DFT results

PBE run on aluminum (Fm-3m), point defect Pb_Al, 6.25% Pb substitution finished: a = 4.137 Å, mean distance between the dopant and its 12 nearest neighbours = 3.024 Å, ΔV/V (per-atom volumes) = 7.165 %
rev-vdW-DF2 run on MoWS6 (P4cc) finished: volume per atom = 24.0 Å³/atom
PBE run on wurtzite gallium nitride (P63mc), (10-10) surface plane, 5.6 Å thick finished: ionization energy = 5.71 eV [lab value: GaN (P63mc): ionisation energy = 7.5 eV (p-type; sum of electron affinity and band gap)]
LDA run on rock-salt rubidium bromide (Fm-3m) finished: calculated direct band gap = 3.879 eV [lab value: band gap = 7.4 eV (rocksalt)]
PBE run on WMoSi4 (C2/m), (100) surface, 15.6 Å film finished: E_vac − E_F = 4.59 eV
PBE run on ordered BaSe0.25S0.75 (Pm-3m) finished: volume per atom = 34.1 Å³/atom
LDA run on copper(II) selenide (P63/mmc), (10-10) surface plane, 10.1 Å thick (remark: doubtful: it includes the strain energy of another functional's geometry) finished: surface energy = 0.77 J m-2
PBE run on AlBN2 (Pm), point defect S_N (4-fold site), substituted fraction x = 1/16 (remark: doubtful: it includes the strain energy of another functional's geometry) finished: substitutional energy = 1.40 eV
r2SCAN+rVV10 run on bismuth telluroiodide (P3m1) finished: volume per atom = 38.6 Å³/atom
PBE run on zinc-blende indium phosphide, (110) surface plane, 8.3 Å thick finished: calculated band gap = 1.39 eV [lab value: bulk InP (sphalerite, F-43m): band gap = 1.35 eV (at Γ)]
LDA run on silver subfluoride (Ag2F), point defect Na_Ag, 25% Na substitution finished: mean density of states in a window of roughly ±0.4 eV centred on E_F = 0.113 states/eV per atom
HSE03 run on TiSiC2 (R3m), (11-20) surface, 8.0 Å film finished: calculated band gap = 1.22 eV
vdW-DF-C09 run on BaSrHf2O6 (Imm2), point defect F_O (site 2 of 3), 16.7% F substitution finished: calculated largest E_g near the Fermi energy = 3.809 eV, calculated HOMO-LUMO gap = 0.000 eV
revPBE run on ordered InTe0.5Se0.5, 2D form (remark: doubtful) finished: ionization energy = 5.43 eV
PBEsol run on MgO (Fm-3m) finished: G_H = 127.7 GPa, Hill-averaged Young's modulus = 303.0 GPa, elastic modulus C11 = 300.5 GPa, elastic modulus C12 = 91.71 GPa, elastic modulus C44 = 146.0 GPa, Poisson's ratio from the Hill-averaged bulk and shear moduli = 0.187 [lab value: shear modulus = 130 GPa, Young's modulus = 294 GPa, C11 = 293 GPa (single crystal), C12 = 93 GPa (cubic), C44 = 148 GPa (periclase, single crystal, 298 K), Poisson's ratio = 0.173 (isotropic-solid value)]
PBEsol run on TiHf2NbO8 (Pmmm) finished: largest local magnetic moment (spin contribution) = 0.246 μB